Compound; Space group; Case; observed; Method; Remark; Result
NiO₈ICl; R3; -; -; r2SCAN+rVV10; -; "lattice parameter a 4.928 Å; c-axis length 21.42 Å"
defect chalcopyrite cadmium indium telluride; I4̄; -; a = 6.205, c = 12.41 Å (defect chalcopyrite, 298 K); r2SCAN; -; "lattice parameter a 6.363 Å; c-axis length 12.58 Å"
MnB₂MoO₆; R3̄; Cr substitutional on Mo (Cr_Mo), 1 in every 4 substituted; -; PBEsol; -; "lattice parameter a 4.697 Å; c-axis length 14.84 Å; ⟨d⟩ from the doped site to its 6 NNs 1.990 Å; change in cell volume per atom -1.838 %"
MoN (molybdenum mononitride); P6₃/mmc; -; -; r2SCAN; -; "lattice parameter a 2.850 Å; c-axis length 11.40 Å"
MnFeB₂; -; (100)-oriented film, film thickness ~7 Å, plane indexed on the ordered lattice; -; PBEsol; -; "lattice parameter a 4.028 Å; b-axis lattice constant 5.313 Å; mean NN distance 1.924 Å; thickness d from the bottommost to the topmost atom 5.913 Å"
CoAuSi₂; Pmn2₁; Cu substitutional on Au (Cu_Au), 25% Cu substitution; -; PBEsol; -; "lattice parameter a 3.457 Å; b-axis lattice constant 5.342 Å; c-axis length 5.794 Å; ⟨d⟩ from the doped site to its 10 NNs 2.529 Å; change in cell volume per atom -3.166 %"
rocksalt tantalum(IV) carbide; -; vanadium substitutional on Ta, 1 in every 16 substituted; -; PBE; -; "lattice parameter a 4.464 Å; ⟨d⟩ from the doped site to its 6 NNs 2.204 Å; change in cell volume per atom -0.974 %"
fcc ytterbium; Fm3̄m; -; a = 5.481 Å (fcc, 293 K), density 6.9 g/cm³ (298 K, near room temperature); r2SCAN; -; "lattice parameter a 5.373 Å; density ρ 7.410 g/cm³; mean NN distance 3.799 Å; minimum distance between any two atoms 3.799 Å"
Co₄GeSi₃; R3; -; -; PBEsol; -; "lattice parameter a 6.271 Å; c-axis length 7.732 Å"
CuTe₂I; P2₁/c; -; a = 8.665, b = 4.914, c = 16.496 Å (single crystal, 293 K, single-crystal X-ray diffraction, on the paper's own axes); PBEsol; -; "lattice parameter a 8.605 Å; b-axis lattice constant 4.910 Å; c-axis length 12.74 Å; density ρ 6.111 g/cm³; mean NN distance 2.544 Å; conventional unit-cell parameter β 115.9 deg"
Ga₄N₃Cl₃; Cm; -; -; PBE+D3(BJ); doubtful; "lattice parameter a 16.08 Å; average layer-to-layer distance 7.107 Å"
quartz (silicon(IV) oxide); P3₂21; -; a = 4.91, c = 5.4 Å (low quartz (trigonal), low-temperature form, called beta in source); PBEsol; -; "lattice parameter a 4.951 Å; c-axis length 5.452 Å"